crystal	space group	case	theory	calculated smallest direct gap [eV]	experiment
C4H6O2	Fdd2	-	HSE06+D3(BJ)	6.381	-
SrB2F8	P-3m1	-	rev-vdW-DF2	7.720	-
rhombohedral NaHgF3	R3c	-	HSE06 hybrid DFT	3.310	-
monoclinic gallium tantalate	C2/m	-	HSE06 hybrid DFT	6.053	-
monoclinic C28H32ZnO9	C2	cell parameters taken from C28H32CdO9	HSE06+D3	3.780	-
orthorhombic ZnGaF5	Immm	uniaxial [100] strain of +3%	SCAN0	7.885	-
monoclinic Al5GaPAs2Sb3	Cm	-	HSE06 hybrid DFT	1.366	-
rhombohedral magnesium gallate	R3m	-	DD-RSH-CAM	5.917	-
CuBiW2O8	P1	-	sX-LDA	2.490	smallest direct gap 1.95 eV (powder, optical absorption)
triclinic C14H10N4O4	P-1	pressure: 1.5 GPa	HSE06+D3	4.187	-
monoclinic BF2	P2_1/c	-	r2SCAN+D3(BJ)	5.593	-
monoclinic Mg2SnZnO4	P2/m	-	HSE06 hybrid DFT	2.162	-